When Be2C (Fm-3m) is measured, the formation enthalpy is -28 kcal/mol, or -0.405 eV/atom (298 K). RPBE gives antifluorite Be2C an energy of formation of -0.20 eV/atom.

In experiments on MoO3 (Pnma), the volume is 12.68 Å³/atom (293 K, diffraction). DFT-LDA predicts that molybdite (MoO3) has a volume of 12.0 Å³/atom.